DFT results

CuAu-ordered InGaP2 (P-4m2), +0.5% uniaxial strain along [001] by MACE-MPA-0 (machine-learned potential) → average volume per atom 23.8 Å^3/atom
TaV₂ Laves phase (Fd3̄m, no. 227) by LDA → average volume per atom 14.3 Å^3/atom [experiment: volume 15.29 Å³/atom (diffraction)]
CuAgZnSiSTe₃ (P1, no. 1), -1.6% (001) biaxial strain by r²SCAN → average volume per atom 25.4 Å^3/atom
Ti₃Mo₂Ni (P4/mmm, no. 123) by HSE06 → average volume per atom 14.9 Å^3/atom